Simulation summary

PbTiN2 [P-6m2, No. 187]; SevenNet-l3i5 (machine-learned potential); V/N: 14.7 A^3/atom
ordered Si0.5Ge0.25Sn0.25 [P-4m2, No. 115], biaxially strained by -0.75% in the (001) plane; PBE; V/N: 24.7 A^3/atom
LaScTa2O8 [Cm, No. 8], uniaxially strained by +2% along [100], zero transverse strain; PBEsol (remark: doubtful); hole conductivity effective mass (directional harmonic mean): 5.186 m_0
B4NP3 [R3m, No. 160]; BLYP (remark: doubtful: it includes the strain energy of another functional's geometry); formation energy per atom: -0.32 eV/atom
KHClF [Ima2, No. 46]; HSE06; calculated minimum vertical band gap: 6.691 eV
Co4HfZrSi4 [C2/m, No. 12]; PBE; V/N: 13.5 A^3/atom
Sn5C4Ge [R3m], at 10 GPa; r²SCAN; N(E) within ~0.2 eV of EF: 0.139 states/eV per atom
Li2Cu2NCl [Immm, No. 71], biaxially strained by +0.5% in the (010) plane; SevenNet-l3i5 (machine-learned potential); V/N: 16.1 A^3/atom
Ba2SrTi3O9 [Pm, No. 6], biaxially strained by +1.2% in the (001) plane; PBEsol; conduction-band effective mass: 0.59 m_0
cupric sulfide, 2D sheet; PBE; calculated bandgap: 0.00 eV
YScSi2O7 [C2, No. 5], biaxially strained by +2% in the (010) plane; rSCAN; calculated bandgap: 5.21 eV
ordered Zr0.4Ti0.6N [R-3m, No. 166], shear strain of +3% between the [0001] and [1-100] directions; PET-MAD-S 1.6 (machine-learned potential); E_strain: 5.410 meV atom⁻¹; tangential stress: 5.498 GPa
Ba2HfZrTe6 [P-3m1, No. 164]; PBE; N(E) within ~0.2 eV of EF: 0.362 states/eV per atom
cuprite dicopper oxide; rigid-ion Morse (force field) (remark: without LO-TO splitting); highest Γ-point phonon frequency: 706 1/cm [lab value: highest zone-centre phonon 605 cm⁻¹ (cuprite, single crystal, infrared reflectance with Kramers-Kronig transformation)]
ordered SnS1.5Se0.5, 2D sheet, +1.5% uniaxial strain along the shortest lattice vector; MACE-MPA-0 (machine-learned potential); E_strain: 1.607 meV atom⁻¹; uniaxial membrane stress (negative in compression): 0.833 N/m
LaGaO3 [Pm-3m]; PBE; K0: 177 GPa [lab value: LaGaO3 (Pnma): bulk modulus 172 GPa (isothermal equation of state from diffraction to 2.2 GPa)]
TaNbSb2O10 [Pm, No. 6], biaxially strained by +2.4% in the (001) plane; PBEsol (remark: doubtful); hole conductivity effective mass (directional harmonic mean): 2.197 m_0
NaAgH2O2 [Pma2, No. 28], biaxially strained by +2.4% in the (010) plane; PBEsol; unit-cell parameter a: 6.387 Å; b: 6.545 Å; lattice parameter c: 3.008 Å; density ρ: 4.355 g/cm³; ⟨dNN⟩: 1.404 Å; shortest center-to-vertex distance in the O coordination polyhedron: 0.984 Å
cubic gallium(III) nitride; PBEsol; formation energy per atom: -0.52 eV/atom [lab value: GaN (P63mc): formation enthalpy -160 kJ/mol]
B2 HfRu [Pm-3m, No. 221]; PBEsol; density ρ: 14.13 g/cm³; ⟨dNN⟩: 2.774 Å; unit-cell parameter a: 3.203 Å; mean distance between the ruthenium site and the 8 closest atoms: 2.774 Å [lab value: a = 3.233 Å (diffraction)]
CdZnGe4O10 [Amm2, No. 38], biaxially strained by -1.6% in the (001) plane; PBEsol; unit-cell parameter a: 9.939 Å; b: 3.518 Å; lattice parameter c: 10.22 Å; density ρ: 5.841 g/cm³; ⟨dNN⟩: 1.880 Å; shortest center-to-vertex distance in the Zn coordination polyhedron: 1.952 Å
DyFe4Si2 [Pmn2_1, No. 31]; PBE; V/N: 13.5 A^3/atom
V2TaNbO8 [C222], -3% biaxial strain in the (001) plane; PBE; total magnetic moment per atom: 0.32 Bohr magnetons per atom
hafnium germanate [I-4m2, No. 119]; PBE; conduction-band effective mass: 0.51 m_0
IrMoO5 [Amm2, No. 38], biaxially strained by -1.6% in the (001) plane; PBE; N(E) within ~0.2 eV of EF: 0.289 states/eV per atom; E_strain: 12.16 meV atom⁻¹; average in-plane stress (σxx + σyy)/2 (tensile > 0): -9.438 GPa
HfV2TiSi4 [R3m, No. 160]; r²SCAN; N(E) within ~0.2 eV of EF: 0.692 states/eV per atom
lead monoxide, 2D sheet, cell parameters taken from SnO; PBE; E_vac − E_VBM: 4.81 eV
Cs4TiSnCl12 [P4/mmm]; PBEsol; V/N: 30.0 A^3/atom
ordered AlAs0.5Sb0.5 [P3m1, No. 156], under uniaxial strain of -1% in the [0001] direction; PBE+D3(BJ); V/N: 25.6 A^3/atom
Al2TeSe [R3m]; PBE+D3(BJ); V/N: 27.4 A^3/atom
barium aluminum niobate [P4/mmm, No. 123]; PBE; lowest optical phonon frequency at Γ (imaginary shown as negative): -91.34 1/cm
Hg2SeTe [R-3m]; LDA; V/N: 24.3 A^3/atom